LDA predicts that MnHg in Pm-3m (on the lattice of MnPd) has a computed electronic band gap of 0.00 eV.
PBEsol gives TaNbSb2O10 in Pm a computed electronic band gap of 1.28 eV.
HSE06 predicts that a sheet of TiS2 (on the lattice of ZrS2) has a computed electronic band gap of 1.54 eV.
GW (G₀W₀@PBEsol) gives trigonal SSe3W2 in P3m1 (under uniaxial strain of -0.75% in the [1-100] direction) a computed electronic band gap of 1.37 eV.
rev-vdW-DF2 gives tetragonal CaO6PbTi2 in P4/mmm a computed electronic band gap of 1.86 eV.
PBEsol predicts that HfNbTi2O8 in Cmm2 (+1% uniaxial strain along [100]) has a computed electronic band gap of 0.00 eV.
B3PW91 gives monoclinic Br6PbSi in C2 (lattice parameters set to PbSiCl6 values) a computed electronic band gap of 2.81 eV.
HSE06+D3(BJ) predicts that rock-salt BaSe has a computed electronic band gap of 2.88 eV. As measured, it has a band gap of 3.7 eV.
HSE06@PBE predicts that cubic Ba2O6SnZr in Fm-3m (at 8 GPa) has a computed electronic band gap of 6.57 eV. As measured, BaZr0.5Sn0.5O3 (alloy, Pm-3m) at ambient pressure has a band gap of 4.2 eV (UV-vis diffuse reflectance at room temperature).
LDA (VWN) gives GaYN2 in P3m1 a computed electronic band gap of 0.81 eV.
revPBE predicts that FeCoNi2 in Pmmm (on the lattice of FeCoPt2) has a computed electronic band gap of 0.00 eV.
PBE0 predicts that orthorhombic AlAuSeTe in Pmm2 has a computed electronic band gap of 0.20 eV.
HSE06 predicts that monoclinic Ge2N4SnZn in Cm has a computed electronic band gap of 0.79 eV.
HSE06@PBE predicts that monoclinic Cs4PbSe6Sn in Cm (+1% (001) biaxial strain) has a computed electronic band gap of 1.91 eV.
GW (G₀W₀@PBE) predicts that trigonal MgSSeZn in P3m1 has a computed electronic band gap of 2.85 eV.
LDA gives monoclinic HfS2Se2Sn in Pm (+2.4% (100) biaxial strain) a computed electronic band gap of 0.00 eV.
r2SCAN gives trigonal GeHfMg4O8 in P3m1 a computed electronic band gap of 4.14 eV.
optB86b-vdW gives W4As3Te2Cl3 in Pm a computed electronic band gap of 0.00 eV.
PBE predicts that monoclinic As2GaN3 in Pm has a computed electronic band gap of 0.00 eV.
PBE gives hexagonal P6Ta5 in P63/mcm a computed electronic band gap of 0.00 eV.
PBEsol gives a sheet of TiSnTe4 a computed electronic band gap of 0.00 eV.
BLYP predicts that HfTi2VO8 in Pm (+0.8% uniaxial strain along [100]) has a computed electronic band gap of 0.28 eV.
optB88-vdW predicts that monoclinic SSe3Sn4 in Pm (remark: doubtful: the gap is so narrow that the bands may be crossed or inverted) has a computed electronic band gap of 0.06 eV. In experiments on SSe3Sn4 (alloy, Pnma), the band gap is 0.99 eV (77 K).
HSE06 gives tetragonal O3PbTi a computed electronic band gap of 2.86 eV.
PBE predicts that Ge2Y2Te5 in P-3m1 has a computed electronic band gap of 0.92 eV.
HSE03 gives monoclinic Cu2O2Pb in C2/c a computed electronic band gap of 1.41 eV. In the lab, it shows a band gap of 1.7 eV (powder, optical measurement).
HSEsol gives monoclinic CoHg2MgO4 in Cm (lattice parameters set to MgCd2CoO4 values) a computed electronic band gap of 0.00 eV.
PBEsol gives a free-standing 2D crystal of Br6Mg2Sn (ε_biax = -0.8% in plane) a computed electronic band gap of 2.82 eV.
GFN1-xTB (tight binding) gives GeSiC2 in R3m (at 3 GPa) a computed electronic band gap of 0.00 eV.
r2SCAN gives trigonal Hg2SeTe in P3m1 (under uniaxial strain of -2.4% in the [11-20] direction) a computed electronic band gap of 0.00 eV.
r2SCAN predicts that rhombohedral Al2As5Ga3 in R3m has a computed electronic band gap of 1.29 eV. Experimentally, Al0.40Ga0.60As (alloy, F-43m) has a band gap of 1.92 eV (film, 296 K, band-edge photoluminescence peak energy, composition by AES).
HSE06@PBE predicts that cubic CsI in Fm-3m (+2% (111) biaxial strain) has a computed electronic band gap of 4.87 eV. When unstrained CsI (Pm-3m) is measured, the band gap is 6.2 eV.